Simulation summary

1. MgCdZnTe3 (space group R3m): DFT-HSE06 (remark: without LO-TO splitting) highest optical phonon frequency at Γ 263 cm-1
2. C2HgN2S2 (space group C2/m), at 2 GPa: PET-OMAD-S+D3(BJ) (machine-learned potential) (remark: without LO-TO splitting) highest optical phonon frequency at Γ 2086 cm-1; vs measured: C2HgN2S2 (C2/m) at ambient pressure: highest zone-centre phonon 2112 cm⁻¹ (Raman spectroscopy)